First-principles data

According to r2SCAN meta-GGA, LiZrAsO₅ (C2/c) has a conduction-band effective mass of 0.64 m0.
According to HSE03, La₄Al₂O (I4/mmm) (remark: without LO-TO splitting) has an ω_max(Γ) of 351 cm^-1.
According to DFT-LDA, LaAl (Pm3̄m) (on the lattice of YAl) (remark: without LO-TO splitting) has an ω_max(Γ) of 258 cm^-1.
According to r2SCAN+rVV10, platinum disulfide (PtS₂) (P6₃mc) has an average volume per atom of 19.3 Å³/atom. In experiments on PtS2 (P-3m1), the volume is 18.26 Å³/atom (diffraction).
According to r2SCAN meta-GGA, K₂TiCl₂I₄ (C2/m) (remark: without LO-TO splitting) has an ω_max(Γ) of 360 cm^-1.
According to r2SCAN+D3(BJ), BiTeI (P3m1) has a lattice parameter a of 4.365 angstrom, a c of 7.011 angstrom, a D_calc of 6.655 g/cm³, an average nearest-neighbor distance of 3.118 angstrom and an average distance from Bi to its 6 nearest neighbors of 3.158 angstrom. Experiment gives it a = 4.31, c = 6.83 Å (CdI2 type (C6)) and a density of 6.91 g/cm³ (experimental density).
According to GGA-PBEsol, MgHf₂C (P6₃/mmc) has an average volume per atom of 17.9 Å³/atom.
At the HSE06 hybrid DFT level, Pb₃Ge₂SeTe₄ (R3m) shows a conduction-band effective mass of 0.13 m0.